Relaxed structures from a DFT study of Rh on Mo's site in MoS2 (R3m)

They can include metastable forms and reference structures, such as a clean host or a free molecule. Learned potentials proposed many of the starting structures, and made any amorphous part.

A periodic cell (Mo15RhS32, charge -1), relaxed in r2SCAN+rVV10 with forces of up to 0.12 eV/Å left:
48
Lattice="6.3508 -3.6667 -6.1949 0 7.3333 -6.1949 6.3508 3.6667 6.1949" pbc="T T T"
S 3.195 3.647 -7.753
S 6.382 3.653 -7.759
S 9.55 3.708 -7.698
S 7.982 6.421 -7.718
S 11.219 6.535 -7.509
Mo 3.273 7.283 -6.276
Mo 3.193 1.828 -6.201
Mo 6.352 1.821 -6.207
Mo 9.523 1.834 -6.186
Mo 1.639 4.614 -6.215
Mo 4.802 4.574 -6.216
Mo 7.927 4.579 -6.167
Mo 11.071 4.648 -6.08
Mo 9.47 7.366 -6.084
S 6.306 -1.939 -4.768
S 7.928 0.885 -4.653
S 3.201 3.67 -4.664
S 1.686 6.421 -4.711
S 4.794 6.407 -4.658
S 4.771 0.915 -4.629
S 6.341 3.643 -4.638
S 9.482 3.633 -4.601
S 7.874 6.41 -4.592
S 10.897 6.347 -4.426
S 1.803 -1.016 -1.722
S 4.87 -0.942 -1.606
S 3.199 1.859 -1.59
S 6.36 1.852 -1.56
S 12.684 1.884 -1.615
S 1.599 4.613 -1.575
S 11.108 4.579 -1.578
S 9.488 1.823 -1.52
S 4.773 4.623 -1.55
S 7.919 4.609 -1.541
S 6.31 7.412 -1.506
Rh 0.511 0.108 -0.222
Mo 6.364 0.003 -0.008
Mo 1.564 2.767 -0.048
Mo 4.77 2.768 -0.02
Mo 7.918 2.769 0.018
Mo 11.038 2.781 -0.005
Mo 6.345 5.544 0.017
S 3.17 1.817 1.492
S 6.322 1.846 1.556
S 9.502 1.883 1.589
S 4.764 4.59 1.559
S 7.932 4.617 1.564
S 6.375 7.397 1.574

A periodic cell (Mo15RhS32, charge -1, atomic moments summing to 1.8 μB), relaxed in r2SCAN+rVV10 with forces of up to 0.11 eV/Å left:
48
Lattice="6.3508 -3.6667 -6.1949 0 7.3333 -6.1949 6.3508 3.6667 6.1949" pbc="T T T"
S 6.349 -1.677 -7.851
S 1.721 6.337 -7.863
S 6.374 3.677 -7.755
S 9.546 3.699 -7.701
S 7.982 6.414 -7.705
S 11.226 6.483 -7.525
Mo 4.742 -0.857 -6.21
Mo 3.192 1.845 -6.201
Mo 6.354 1.848 -6.209
Mo 9.527 1.841 -6.184
Mo 4.777 4.583 -6.211
Mo 7.931 4.58 -6.159
Mo 6.355 7.329 -6.194
Mo 11.088 4.569 -6.079
Mo 9.498 7.323 -6.084
S 6.345 -1.844 -4.756
S 1.573 6.419 -4.757
S 7.935 0.915 -4.654
S 4.754 6.414 -4.654
S 4.775 0.939 -4.64
S 9.485 3.626 -4.587
S 3.198 3.671 -4.645
S 6.334 3.66 -4.634
S 7.888 6.403 -4.589
S 10.928 6.306 -4.424
S 4.831 -0.932 -1.594
S 6.378 1.834 -1.551
S 3.202 1.858 -1.593
S 11.11 4.612 -1.578
S 1.608 4.655 -1.586
S 9.548 7.314 -1.579
S 9.531 1.791 -1.512
S 4.776 4.601 -1.547
S 7.937 4.582 -1.537
S 6.308 7.356 -1.512
Rh 0.413 0.231 -0.249
Mo 3.229 -0.031 -0.072
Mo 1.587 2.816 -0.064
Mo 7.947 2.749 0.02
Mo 4.774 2.755 -0.017
Mo 6.353 5.506 0.021
Mo 7.976 8.205 -0.021
S 3.16 1.824 1.491
S 6.341 1.835 1.554
S 9.549 1.858 1.586
S 4.766 4.57 1.562
S 7.953 4.591 1.565
S 6.386 7.341 1.583

A periodic cell (Mo15RhS32, charge +1), relaxed in r2SCAN+rVV10 with forces of up to 0.15 eV/Å left:
48
Lattice="6.3508 -3.6667 -6.1949 0 7.3333 -6.1949 6.3508 3.6667 6.1949" pbc="T T T"
S 6.351 -1.703 -7.791
S 4.757 0.956 -7.755
S 7.946 0.956 -7.756
S 6.351 3.689 -7.748
Rh 6.352 -3.398 -6.199
Mo 4.774 -0.868 -6.205
Mo 7.93 -0.868 -6.206
Mo 3.171 1.843 -6.196
Mo 6.351 1.86 -6.198
Mo 4.745 4.587 -6.196
Mo 7.959 4.587 -6.198
Mo 3.159 7.315 -6.198
Mo 9.547 7.314 -6.199
S 1.472 6.419 -4.722
S 11.231 6.418 -4.724
S 6.353 -1.693 -4.619
S 4.76 0.95 -4.642
S 7.946 0.95 -4.644
S 3.171 3.661 -4.621
S 6.353 3.688 -4.644
S 9.533 3.661 -4.625
S 4.746 6.415 -4.642
S 7.959 6.414 -4.643
S 4.746 -0.921 -1.558
S 7.958 -0.92 -1.559
S 3.158 1.818 -1.56
S 6.353 1.823 -1.559
S 9.546 1.819 -1.559
S 4.757 4.553 -1.559
S 7.948 4.553 -1.558
S 6.354 7.246 -1.572
S 3.182 7.326 -1.578
S 9.522 7.326 -1.575
S 4.882 10.08 -1.476
S 7.823 10.079 -1.474
Mo 6.352 -0.003 -0.004
Mo 4.753 2.728 -0.006
Mo 7.951 2.728 -0.004
Mo 6.352 5.447 0.001
Mo 3.183 5.51 -0.004
Mo 4.793 8.138 -0.005
Mo 7.912 8.139 -0.001
S 3.156 1.823 1.548
S 6.352 1.822 1.548
S 9.549 1.822 1.548
S 4.752 4.549 1.555
S 7.951 4.549 1.556
S 6.351 7.25 1.568

A periodic cell (Mo15RhS32, charge +1, atomic moments summing to 1.8 μB), relaxed in r2SCAN+rVV10:
48
Lattice="6.3508 -3.6667 -6.1949 0 7.3333 -6.1949 6.3508 3.6667 6.1949" pbc="T T T"
S 6.353 -1.779 -7.762
S 4.762 0.926 -7.75
S 6.354 3.666 -7.749
S 1.555 6.439 -7.696
S 11.153 6.441 -7.697
Rh 6.354 -3.555 -6.199
Mo 3.174 1.837 -6.197
Mo 6.354 1.836 -6.195
Mo 4.766 4.585 -6.196
Mo 7.943 4.585 -6.196
Mo 3.224 7.325 -6.197
Mo 6.354 7.33 -6.198
Mo 9.485 7.326 -6.198
S 1.553 6.442 -4.7
S 11.156 6.443 -4.699
S 6.354 -1.779 -4.634
S 4.762 0.923 -4.642
S 7.947 0.923 -4.643
S 3.183 3.666 -4.633
S 6.355 3.667 -4.641
S 9.526 3.666 -4.634
S 4.781 6.407 -4.627
S 7.928 6.406 -4.628
S 4.78 -0.928 -1.572
S 7.928 -0.928 -1.572
S 3.185 1.83 -1.557
S 6.354 1.833 -1.563
S 9.523 1.831 -1.557
S 1.595 4.592 -1.556
S 4.767 4.575 -1.561
S 7.942 4.575 -1.56
S 3.174 7.331 -1.565
S 6.355 7.312 -1.563
S 9.535 7.331 -1.565
Mo 4.77 2.746 -0.004
Mo 7.938 2.746 -0.004
Mo 1.607 2.77 -0.004
Mo 11.1 2.771 -0.003
Mo 3.185 5.503 -0.003
Mo 6.354 5.487 -0.004
Mo 4.765 8.202 -0.004
Mo 7.945 8.202 -0.003
S 3.187 1.832 1.553
S 6.354 1.833 1.554
S 9.522 1.832 1.554
S 4.767 4.575 1.554
S 7.941 4.575 1.554
S 6.354 7.311 1.557

A periodic cell (Mo15RhS32, charge +3), relaxed in r2SCAN+rVV10 with forces of up to 0.15 eV/Å left:
48
Lattice="6.3508 -3.6667 -6.1949 0 7.3333 -6.1949 6.3508 3.6667 6.1949" pbc="T T T"
S 6.353 -1.835 -7.711
S 4.76 0.922 -7.728
S 7.943 0.921 -7.729
S 3.178 3.665 -7.725
S 6.351 3.664 -7.727
S 9.524 3.664 -7.729
S 1.593 6.424 -7.707
S 4.778 6.41 -7.741
S 7.924 6.409 -7.744
S 11.116 6.426 -7.707
Mo 4.757 -0.909 -6.178
Mo 7.949 -0.908 -6.178
Mo 3.164 1.828 -6.175
Mo 6.352 1.833 -6.171
Mo 1.593 4.582 -6.174
Mo 4.766 4.584 -6.172
Mo 7.937 4.584 -6.174
Mo 11.109 4.579 -6.178
Rh 0.009 7.333 -6.18
Mo 3.203 7.331 -6.177
Mo 9.499 7.331 -6.181
S 6.354 -1.839 -4.651
S 4.758 0.916 -4.62
S 7.946 0.917 -4.621
S 3.175 3.665 -4.619
S 6.352 3.665 -4.614
S 9.527 3.663 -4.622
S 1.59 6.429 -4.645
S 4.779 6.416 -4.611
S 7.925 6.415 -4.612
S 11.102 6.42 -4.648
S 6.352 1.84 -1.553
S 3.182 1.834 -1.546
S 9.524 1.834 -1.547
S 4.767 4.583 -1.548
S 7.938 4.583 -1.548
S 6.353 7.332 -1.543
Mo 6.351 0.018 0.014
Mo 7.937 2.75 0.01
Mo 4.769 2.75 0.01
Mo 3.189 5.495 0.018
Mo 6.352 5.499 0.01
S 3.189 1.84 1.576
S 6.353 1.845 1.574
S 9.516 1.838 1.575
S 4.774 4.58 1.572
S 7.93 4.579 1.573
S 6.35 7.323 1.576

A periodic cell (Mo15RhS32, charge -3), relaxed in r2SCAN+rVV10 with forces of up to 0.11 eV/Å left:
48
Lattice="6.3508 -3.6667 -6.1949 0 7.3333 -6.1949 6.3508 3.6667 6.1949" pbc="T T T"
S 7.935 0.991 -7.782
S 4.817 6.382 -7.781
S 6.362 3.674 -7.74
S 9.534 3.7 -7.692
S 7.976 6.407 -7.694
S 11.288 6.514 -7.456
Mo 7.89 -0.835 -6.257
Mo 3.216 7.251 -6.257
Mo 3.198 1.846 -6.196
Mo 6.334 1.835 -6.202
Mo 9.492 1.839 -6.176
Mo 4.756 4.569 -6.201
Mo 6.336 7.302 -6.18
Mo 11.089 4.54 -6.075
Mo 7.924 4.575 -6.148
Mo 9.479 7.338 -6.072
S 6.286 -1.848 -4.775
S 1.524 6.37 -4.778
S 4.757 0.932 -4.622
S 7.906 0.908 -4.642
S 6.321 3.65 -4.63
S 9.477 3.622 -4.577
S 3.186 3.651 -4.623
S 4.737 6.393 -4.637
S 7.881 6.396 -4.577
S 10.965 6.329 -4.443
S 12.645 2.004 -1.655
S 8.048 9.949 -1.658
S 3.159 1.83 -1.576
S 11.091 4.614 -1.585
S 9.54 7.298 -1.583
S 6.336 1.814 -1.537
S 9.482 1.782 -1.507
S 4.737 4.578 -1.532
S 7.918 4.572 -1.523
S 6.281 7.323 -1.508
Rh 0.525 0.304 -0.237
Mo 4.731 2.73 -0.006
Mo 7.909 2.73 0.028
Mo 11.011 2.836 -0.017
Mo 6.318 5.481 0.029
Mo 7.961 8.118 -0.017
S 3.113 1.799 1.497
S 6.3 1.816 1.564
S 9.507 1.858 1.588
S 4.725 4.546 1.569
S 7.936 4.579 1.562
S 6.362 7.304 1.583

A periodic cell (Mo15RhS32, charge -3, atomic moments summing to 1.7 μB), relaxed in r2SCAN+rVV10 with forces of up to 0.10 eV/Å left:
48
Lattice="6.3508 -3.6667 -6.1949 0 7.3333 -6.1949 6.3508 3.6667 6.1949" pbc="T T T"
S 1.737 6.315 -7.877
S 6.361 3.659 -7.759
S 9.504 3.676 -7.73
S 7.971 6.402 -7.723
S 11.244 6.491 -7.476
Mo 7.908 -0.855 -6.253
Mo 3.257 7.281 -6.264
Mo 3.19 1.833 -6.204
Mo 6.341 1.828 -6.21
Mo 9.494 1.827 -6.187
Mo 1.675 4.529 -6.223
Mo 4.775 4.566 -6.213
Mo 7.917 4.564 -6.168
Mo 6.359 7.307 -6.197
Mo 10.998 4.575 -6.104
Mo 9.467 7.33 -6.09
S 6.305 -1.859 -4.757
S 1.596 6.392 -4.747
S 4.771 6.401 -4.651
S 4.761 0.926 -4.629
S 7.914 0.898 -4.643
S 6.326 3.645 -4.639
S 9.449 3.605 -4.583
S 3.203 3.652 -4.634
S 7.876 6.391 -4.586
S 10.925 6.322 -4.453
S 12.663 1.969 -1.654
S 4.84 -0.943 -1.597
S 3.186 1.848 -1.581
S 6.356 1.828 -1.551
S 1.585 4.63 -1.593
S 11.098 4.599 -1.588
S 9.556 7.297 -1.593
S 9.499 1.794 -1.517
S 4.759 4.604 -1.547
S 7.916 4.587 -1.54
S 6.297 7.386 -1.502
Rh 0.54 0.269 -0.219
Mo 7.921 2.746 0.018
Mo 4.758 2.753 -0.015
Mo 11.038 2.818 -0.017
Mo 6.337 5.517 0.016
S 3.152 1.818 1.496
S 6.363 7.382 1.547
S 6.323 1.827 1.554
S 9.518 1.858 1.578
S 4.751 4.575 1.558
S 7.931 4.596 1.56

A periodic cell (Mo15RhS32, charge -2, atomic moments summing to 0.9 μB), relaxed in r2SCAN+rVV10 with forces of up to 0.19 eV/Å left:
48
Lattice="6.3508 -3.6667 -6.1949 0 7.3333 -6.1949 6.3508 3.6667 6.1949" pbc="T T T"
S 7.942 0.998 -7.793
S 6.361 3.675 -7.759
S 9.539 3.698 -7.704
S 7.978 6.408 -7.706
S 11.281 6.504 -7.47
Mo 7.91 -0.828 -6.266
Mo 3.224 7.269 -6.266
Mo 3.183 1.838 -6.205
Mo 6.338 1.845 -6.215
Mo 9.504 1.841 -6.188
Mo 4.763 4.573 -6.213
Mo 7.921 4.575 -6.163
Mo 6.346 7.318 -6.195
Mo 11.089 4.551 -6.086
Mo 9.494 7.315 -6.081
S 6.328 -1.815 -4.758
S 1.55 6.395 -4.77
S 7.917 0.923 -4.654
S 4.748 6.4 -4.652
S 4.761 0.937 -4.637
S 9.476 3.623 -4.591
S 3.187 3.655 -4.64
S 6.323 3.655 -4.639
S 7.881 6.394 -4.591
S 10.946 6.312 -4.446
S 12.677 2.015 -1.672
S 8.055 9.976 -1.663
S 4.823 -0.944 -1.596
S 3.179 1.842 -1.587
S 6.357 1.821 -1.553
S 11.095 4.611 -1.59
S 9.533 7.304 -1.585
S 9.514 1.783 -1.513
S 4.752 4.587 -1.547
S 7.921 4.566 -1.538
S 6.298 7.329 -1.518
Rh 0.504 0.309 -0.236
Mo 4.755 2.74 -0.019
Mo 7.926 2.733 0.019
Mo 11.058 2.822 -0.02
Mo 6.331 5.486 0.019
Mo 7.955 8.155 -0.019
S 3.134 1.812 1.482
S 6.32 1.822 1.555
S 9.535 1.855 1.581
S 4.74 4.556 1.558
S 7.938 4.575 1.56
S 6.372 7.313 1.579

A periodic cell (Mo15RhS32, atomic moments summing to 0.9 μB), relaxed in r2SCAN+rVV10 with forces of up to 0.15 eV/Å left:
48
Lattice="6.3508 -3.6667 -6.1949 0 7.3333 -6.1949 6.3508 3.6667 6.1949" pbc="T T T"
S 6.347 -1.713 -7.787
S 4.76 0.944 -7.757
S 7.945 0.943 -7.752
S 4.762 6.404 -7.761
S 6.355 3.678 -7.747
Rh 6.417 -3.422 -6.2
Mo 4.747 -0.868 -6.2
Mo 7.937 -0.878 -6.2
Mo 3.18 1.841 -6.197
Mo 6.35 1.849 -6.198
Mo 9.528 1.847 -6.198
Mo 4.753 4.582 -6.198
Mo 7.955 4.587 -6.197
Mo 3.192 7.307 -6.197
Mo 6.35 7.32 -6.197
Mo 9.497 7.329 -6.195
S 1.509 6.412 -4.72
S 11.237 6.454 -4.74
S 6.349 -1.708 -4.612
S 4.762 0.941 -4.638
S 7.945 0.942 -4.643
S 3.181 3.657 -4.623
S 6.355 3.679 -4.646
S 9.534 3.668 -4.627
S 4.762 6.403 -4.633
S 7.942 6.406 -4.63
S 7.944 -0.926 -1.568
S 3.163 1.817 -1.553
S 6.348 1.823 -1.555
S 9.531 1.828 -1.553
S 4.755 4.56 -1.557
S 7.945 4.56 -1.556
S 3.182 7.334 -1.574
S 6.352 7.266 -1.569
S 9.534 7.32 -1.578
S 4.883 10.119 -1.455
S 7.862 10.077 -1.482
Mo 4.754 2.733 -0.003
Mo 7.94 2.735 -0.001
Mo 6.349 5.461 -0.001
Mo 7.931 8.135 -0.005
Mo 4.789 8.154 -0.004
S 3.164 1.819 1.549
S 6.346 1.822 1.55
S 9.531 1.83 1.552
S 4.752 4.559 1.554
S 7.947 4.56 1.555
S 6.353 7.27 1.562

A periodic cell (Mo15RhS32, charge +2, atomic moments summing to 0.9 μB), relaxed in r2SCAN+rVV10 with forces of up to 0.12 eV/Å left:
48
Lattice="6.3508 -3.6667 -6.1949 0 7.3333 -6.1949 6.3508 3.6667 6.1949" pbc="T T T"
S 6.352 -1.764 -7.76
S 4.758 0.94 -7.751
S 6.352 3.677 -7.749
Rh 6.352 -3.52 -6.201
Mo 4.766 -0.887 -6.201
Mo 7.939 -0.888 -6.202
Mo 6.352 1.848 -6.195
Mo 4.757 4.587 -6.196
Mo 7.947 4.588 -6.197
Mo 3.18 7.324 -6.2
Mo 9.524 7.324 -6.2
S 1.533 6.423 -4.694
S 11.171 6.423 -4.693
S 6.353 -1.763 -4.644
S 4.758 0.936 -4.642
S 7.947 0.935 -4.643
S 3.178 3.664 -4.631
S 6.352 3.678 -4.64
S 9.526 3.664 -4.632
S 4.761 6.416 -4.638
S 7.944 6.416 -4.639
S 4.761 -0.92 -1.564
S 7.942 -0.92 -1.564
S 3.171 1.827 -1.563
S 6.352 1.832 -1.565
S 9.534 1.828 -1.562
S 1.595 4.606 -1.557
S 4.763 4.566 -1.563
S 7.941 4.566 -1.563
S 3.174 7.329 -1.567
S 6.353 7.29 -1.565
S 9.53 7.328 -1.566
S 4.818 10.085 -1.509
S 7.887 10.084 -1.509
Mo 6.352 0.007 -0.005
Mo 4.76 2.739 -0.006
Mo 7.944 2.738 -0.006
Mo 3.189 5.502 -0.002
Mo 6.352 5.471 -0.004
Mo 9.516 5.502 -0.002
Mo 4.768 8.189 -0.004
Mo 7.936 8.189 -0.003
S 3.172 1.83 1.552
S 6.352 1.832 1.553
S 9.533 1.829 1.553
S 4.764 4.564 1.555
S 7.94 4.564 1.555
S 6.352 7.29 1.56

A periodic cell (Mo15RhS32, atomic moments summing to 0.9 μB), relaxed in r2SCAN+rVV10 with forces of up to 0.16 eV/Å left:
48
Lattice="6.3508 -3.6667 -6.1949 0 7.3333 -6.1949 6.3508 3.6667 6.1949" pbc="T T T"
S 6.363 3.648 -7.79
S 9.537 3.689 -7.729
S 7.957 6.405 -7.743
S 11.172 6.484 -7.579
Mo 6.341 1.818 -6.239
Mo 1.612 4.599 -6.241
Mo 4.778 4.568 -6.243
Mo 7.911 4.565 -6.196
Mo 11.069 4.616 -6.112
Mo 9.468 7.321 -6.116
S 6.325 -1.916 -4.786
S 1.622 6.432 -4.761
S 4.761 0.911 -4.672
S 7.925 0.882 -4.689
S 6.325 3.635 -4.666
S 3.183 3.663 -4.69
S 4.762 6.4 -4.684
S 9.473 3.615 -4.634
S 7.862 6.39 -4.621
S 10.868 6.296 -4.436
S 1.763 -1.009 -1.729
S 4.84 -0.946 -1.629
S 3.202 1.85 -1.625
S 6.365 1.834 -1.589
S 1.593 4.608 -1.61
S 4.771 4.602 -1.583
S 7.918 4.582 -1.573
S 11.096 4.574 -1.602
S 9.527 7.307 -1.592
S 9.505 1.795 -1.544
S 6.3 7.381 -1.539
Rh 0.393 0.089 -0.271
Mo 3.241 -0.038 -0.107
Mo 1.577 2.76 -0.085
Mo 6.344 -0.003 -0.032
Mo 7.925 2.749 -0.01
Mo 4.77 2.754 -0.048
Mo 11.075 2.766 -0.033
Mo 3.168 5.486 -0.025
Mo 6.343 5.52 -0.014
Mo 9.522 5.488 -0.036
S 3.165 1.815 1.467
S 6.327 1.833 1.53
S 4.761 4.575 1.529
S 7.931 4.594 1.537
S 9.517 1.853 1.563
S 6.366 7.361 1.552
S 6.341 5.566 4.538

A periodic cell (Mo15RhS32, atomic moments summing to 0.8 μB), relaxed in r2SCAN+rVV10 with forces of up to 0.13 eV/Å left:
48
Lattice="6.3508 -3.6667 -6.1949 0 7.3333 -6.1949 6.3508 3.6667 6.1949" pbc="T T T"
S 7.914 0.928 -7.763
S 10.92 6.353 -7.825
S 6.294 3.664 -7.747
S 9.467 3.662 -7.745
Mo 4.761 -0.913 -6.194
Mo 6.323 1.833 -6.191
Mo 9.484 1.844 -6.189
Mo 4.731 4.604 -6.181
Mo 7.873 4.588 -6.197
Mo 11.033 4.608 -6.195
Mo 1.567 4.65 -6.156
Mo 9.423 7.303 -6.216
S 6.38 -1.887 -4.696
S 4.74 0.911 -4.637
S 7.909 0.935 -4.613
S 3.151 3.687 -4.625
S 6.307 3.665 -4.634
S 9.463 3.672 -4.642
S 4.755 6.432 -4.606
S 7.864 6.413 -4.628
S 10.956 6.388 -4.627
S 1.621 6.461 -4.582
S 7.838 -0.924 -1.577
S 9.503 1.849 -1.552
S 6.338 1.86 -1.552
S 4.722 -0.893 -1.549
S 0.015 1.807 -1.506
S 3.204 1.875 -1.542
S 4.751 4.623 -1.543
S 7.91 4.616 -1.544
S 11.084 4.589 -1.547
S 6.332 7.393 -1.532
S 9.483 7.371 -1.53
S 1.483 -0.793 -1.407
Rh 12.292 -0.02 -0.068
Mo 6.316 0.018 0.004
Mo 3.216 0.081 0.042
Mo 1.656 2.801 0.015
Mo 4.772 2.79 0.015
Mo 7.919 2.772 0.002
Mo 6.33 5.547 0.011
Mo 9.499 5.518 0.011
S 9.504 1.831 1.542
S 3.204 1.892 1.586
S 6.351 1.856 1.566
S 4.749 4.629 1.567
S 7.912 4.607 1.563
S 6.311 7.389 1.564

A periodic cell (Mo15RhS32, atomic moments summing to 2.6 μB), relaxed in r2SCAN+rVV10 with forces of up to 0.22 eV/Å left:
48
Lattice="6.3508 -3.6667 -6.1949 0 7.3333 -6.1949 6.3508 3.6667 6.1949" pbc="T T T"
S 6.358 3.661 -7.783
S 11.17 6.446 -7.681
Mo 6.346 1.832 -6.23
Mo 4.767 4.572 -6.233
Mo 7.935 4.577 -6.216
Mo 9.485 7.333 -6.19
S 6.331 -1.808 -4.703
S 4.76 0.926 -4.666
S 7.933 0.916 -4.674
S 3.188 3.65 -4.669
S 6.345 3.657 -4.671
S 1.605 6.38 -4.704
S 4.761 6.4 -4.671
S 9.507 3.648 -4.649
S 7.914 6.401 -4.648
S 11.084 6.395 -4.644
S 4.787 -0.936 -1.604
S 7.946 -0.928 -1.58
S 3.172 1.828 -1.596
S 6.348 1.823 -1.587
S 9.513 1.818 -1.572
S 12.686 1.893 -1.602
S 1.592 4.604 -1.595
S 4.758 4.576 -1.583
S 7.929 4.571 -1.58
S 11.106 4.592 -1.598
S 3.176 7.335 -1.576
S 6.333 7.322 -1.572
S 9.538 7.31 -1.6
S 7.99 10.028 -1.613
Mo 3.201 -0.033 -0.055
Rh 0.255 0.131 -0.114
Mo 1.578 2.775 -0.05
Mo 6.345 -0.011 -0.032
Mo 4.756 2.738 -0.037
Mo 7.927 2.741 -0.024
Mo 11.076 2.788 -0.034
Mo 3.171 5.498 -0.027
Mo 6.343 5.486 -0.024
Mo 9.527 5.495 -0.035
Mo 4.748 8.216 0.005
Mo 7.958 8.191 -0.036
S 3.162 1.816 1.502
S 6.335 1.822 1.525
S 9.517 1.839 1.537
S 4.755 4.564 1.528
S 7.936 4.575 1.528
S 6.357 7.317 1.534

A periodic cell (Mo15RhS32, charge -1), relaxed in r2SCAN+rVV10 with forces of up to 0.12 eV/Å left:
48
Lattice="6.3508 -3.6667 -6.1949 0 7.3333 -6.1949 6.3508 3.6667 6.1949" pbc="T T T"
S 7.933 0.987 -7.782
S 6.343 3.663 -7.754
S 4.817 6.387 -7.781
S 9.524 3.689 -7.695
S 7.96 6.399 -7.702
S 11.246 6.489 -7.472
Mo 7.911 -0.847 -6.256
Mo 3.215 7.277 -6.259
Mo 6.326 1.837 -6.206
Mo 9.5 1.829 -6.182
Mo 4.755 4.568 -6.205
Mo 7.9 4.564 -6.157
Mo 6.338 7.324 -6.189
Mo 11.067 4.567 -6.075
Mo 9.487 7.29 -6.07
S 6.347 -1.822 -4.729
S 1.567 6.417 -4.733
S 4.747 0.92 -4.636
S 7.91 0.915 -4.648
S 6.306 3.646 -4.628
S 9.457 3.611 -4.586
S 3.165 3.654 -4.643
S 4.743 6.4 -4.648
S 7.859 6.385 -4.582
S 10.904 6.29 -4.426
S 12.687 1.997 -1.672
S 8.058 9.994 -1.669
S 3.182 1.843 -1.583
S 6.355 1.821 -1.553
S 11.082 4.585 -1.568
S 9.503 7.307 -1.557
S 9.519 1.778 -1.502
S 4.75 4.588 -1.544
S 7.906 4.557 -1.534
S 6.296 7.338 -1.506
Rh 0.463 0.274 -0.226
Mo 4.757 2.741 -0.013
Mo 7.921 2.724 0.027
Mo 11.079 2.78 -0.002
Mo 6.324 5.487 0.025
Mo 9.506 5.486 0.001
Mo 7.926 8.201 0
S 3.139 1.814 1.492
S 6.317 1.822 1.566
S 9.534 1.842 1.592
S 4.737 4.557 1.567
S 7.92 4.565 1.573
S 6.359 7.32 1.59

A periodic cell (Mo15RhS32, atomic moments summing to 0.9 μB), relaxed in r2SCAN+rVV10 with forces of up to 0.15 eV/Å left:
48
Lattice="6.3508 -3.6667 -6.1949 0 7.3333 -6.1949 6.3508 3.6667 6.1949" pbc="T T T"
S 6.352 -1.708 -7.794
S 4.76 0.942 -7.754
S 7.945 0.942 -7.754
S 4.762 6.403 -7.764
S 7.943 6.403 -7.764
S 6.352 3.677 -7.749
Rh 6.35 -3.412 -6.201
Mo 4.759 -0.876 -6.201
Mo 7.946 -0.876 -6.202
Mo 3.178 1.844 -6.199
Mo 6.352 1.849 -6.198
Mo 9.527 1.844 -6.199
Mo 4.751 4.583 -6.198
Mo 7.953 4.583 -6.198
Mo 3.202 7.316 -6.197
Mo 6.352 7.317 -6.199
Mo 9.503 7.315 -6.197
S 1.483 6.436 -4.735
S 11.219 6.435 -4.732
S 6.353 -1.703 -4.607
S 4.76 0.939 -4.643
S 7.945 0.939 -4.644
S 3.175 3.662 -4.625
S 6.352 3.677 -4.646
S 9.53 3.662 -4.626
S 4.763 6.402 -4.631
S 7.942 6.402 -4.632
S 3.169 1.821 -1.554
S 6.352 1.821 -1.556
S 9.536 1.821 -1.554
S 4.758 4.56 -1.558
S 7.948 4.56 -1.558
S 3.177 7.327 -1.577
S 6.352 7.265 -1.571
S 9.527 7.326 -1.577
S 4.865 10.1 -1.468
S 7.838 10.101 -1.468
Mo 4.76 2.734 -0.004
Mo 7.945 2.734 -0.004
Mo 6.352 5.46 -0.002
Mo 4.783 8.145 -0.006
Mo 7.921 8.145 -0.005
S 3.169 1.823 1.549
S 6.352 1.821 1.548
S 9.536 1.822 1.549
S 4.755 4.559 1.553
S 7.949 4.559 1.553
S 6.352 7.268 1.562

A periodic cell (Mo31RhS64, charge -1), relaxed in r2SCAN+rVV10:
96
Lattice="-12.7017 0 0 -6.3508 -11 0 -6.3508 -3.6667 12.3898" pbc="T T T"
Mo -12.691 -10.999 0.003
Mo -11.144 -8.224 0.021
Mo -8.025 -8.223 0.003
Mo -12.71 -5.453 0.019
Mo -9.522 -5.499 0.004
Mo -3.184 -5.501 0.008
Mo -4.771 -2.755 0.032
Mo -9.589 -10.963 0.113
Mo -1.634 -2.69 0.109
S -6.407 -9.286 1.431
S -15.891 -9.186 1.5
S -4.778 -6.452 1.546
S -9.5 -3.666 1.544
S -11.019 -0.921 1.486
S -7.908 -0.929 1.545
S -12.73 -9.155 1.561
S -9.568 -9.114 1.601
S -14.293 -6.407 1.558
S -11.129 -6.38 1.569
S -7.94 -6.418 1.567
S -6.356 -3.69 1.564
S -3.214 -3.698 1.593
S -12.681 -3.601 1.575
S -4.826 -0.925 1.606
S -1.8 -0.984 1.761
S -19.041 -11.012 4.634
S -15.867 -11.012 4.64
S -12.692 -11.009 4.643
S -9.52 -11.008 4.639
S -17.458 -8.265 4.634
S -14.279 -8.263 4.638
S -11.103 -8.26 4.64
S -7.925 -8.261 4.636
S -15.867 -5.513 4.637
S -12.688 -5.51 4.636
S -9.512 -5.509 4.637
S -6.338 -5.511 4.639
S -14.281 -2.763 4.635
S -11.1 -2.758 4.637
S -7.927 -2.759 4.64
S -4.753 -2.761 4.64
Mo -20.628 -10.094 6.19
Mo -17.456 -10.095 6.193
Mo -14.28 -10.094 6.196
Mo -11.103 -10.092 6.197
Mo -19.041 -7.344 6.193
Mo -15.867 -7.349 6.189
Mo -12.69 -7.344 6.192
Mo -9.512 -7.342 6.191
Mo -17.453 -4.596 6.195
Mo -14.276 -4.595 6.19
Mo -11.1 -4.594 6.192
Mo -7.926 -4.593 6.193
Mo -15.866 -1.843 6.19
Mo -12.693 -1.846 6.189
Mo -9.515 -1.843 6.196
Mo -6.341 -1.844 6.196
S -19.043 -11.013 7.746
S -9.513 -11.01 7.748
S -17.455 -8.261 7.749
S -14.278 -8.259 7.747
S -11.1 -8.257 7.748
S -7.927 -8.261 7.747
S -15.859 -5.516 7.739
S -12.687 -5.51 7.745
S -14.278 -2.762 7.746
S -11.105 -2.761 7.747
S -4.75 -2.76 7.748
S -15.869 -11.011 7.752
S -12.691 -11.009 7.75
S -9.511 -5.509 7.751
S -6.341 -5.51 7.751
S -7.929 -2.763 7.752
S -17.241 -4.687 10.675
S -22.208 -12.817 10.809
S -19.052 -12.819 10.838
S -12.726 -12.793 10.786
S -14.303 -10.083 10.824
S -11.111 -10.065 10.822
S -20.634 -10.048 10.843
S -15.845 -7.361 10.83
S -12.673 -7.346 10.835
S -14.187 -4.613 10.795
S -15.924 -12.842 10.874
S -17.488 -10.055 10.851
S -19.089 -7.254 10.882
S -9.507 -7.296 10.884
S -11.075 -4.577 10.874
S -7.843 -4.468 11.07
Rh -24.902 -14.575 12.168
Mo -11.142 -11.907 12.348
Mo -15.781 -3.717 12.32
Mo -20.641 -11.9 12.378
Mo -12.704 -9.18 12.386
Mo -17.407 -6.394 12.37
Mo -14.256 -6.429 12.378
